Formula & Space group & System & Theory & Remark & Result & measured \\
\hline
CaNiF6 & R-3 & - & GGA-PBEsol & doubtful & cell length a 5.047 Å & - \\
Cd2HgSeTe2 & P1 & - & PBEsol0 & - & average volume per atom 32 Å^3/atom & - \\
ZnInAlS4 & I-4 & +3% biaxial strain in the (100) plane & GGA-PBEsol & without LO-TO splitting & highest phonon wavenumber at q = 0 (without LO–TO splitting) 428 cm-1 & - \\
Ta3ZrW2C3 & P3m1 & - & r2SCAN meta-GGA & - & density ρ 13.89 g/cc; average nearest-neighbour interatomic distance 2.179 Å; cell length a 3.124 Å; c 14.67 Å; ⟨d_NN⟩ (Zr site, 3-fold coordination) 2.294 Å & - \\
TaPdCu4 & F-43m & - & HSE06 hybrid DFT & - & computed VBM–CBM gap 0.0 eV & - \\
IrAuIn2 & Pmmm & - & r2SCAN meta-GGA & - & formation energy -0.1 eV/atom & - \\
cubic Sr2Si & Fm-3m & -1.6% biaxial strain in the (001) plane & r2SCAN meta-GGA & - & density ρ 3.122 g/cc; average nearest-neighbour interatomic distance 3.275 Å; minimum first-shell distance around Sr 3.275 Å; longest Sr bond length in the first coordination shell 3.275 Å; strain along the (001) plane normal 0.550 % & - \\
Ti4Ag & I4/mmm & - & r2SCAN meta-GGA & doubtful & 300 K lattice-scattering resistivity in the basal plane 160.8 μΩ·cm; ρ_ph(300 K) along c 148.5 μΩ·cm; electron-phonon coupling constant λ 2.886; electron mean free path at 300 K 1.403 nm & - \\
1T-MnSe2 & - & - & r²SCAN+rVV10 & - & average volume per atom 21 Å^3/atom & MnSe2 (Pa-3): volume = 22.02 Å³/atom (diffraction) \\
MnCoPtNi & Pmmm & (001) in-plane biaxial strain of -0.75% & optB86b-vdW & - & magnetic moment 1.1 μ_B/atom & - \\
KAlSiO4 & I-4 & - & DFT-LDA & - & formation energy -3.2 eV/atom & KAlSiO4 (kaliophilite): formation enthalpy = -2121.3 kJ/mol, or -3.1408 eV/atom (298 K) \\
Pt3RhCu2Al6 & I4mm & +2% equibiaxial strain in (001), other strain components zero & GGA-PBEsol & - & minimum optical phonon frequency ω_min at the Γ point (imaginary modes negative) 31.11 cm-1 & - \\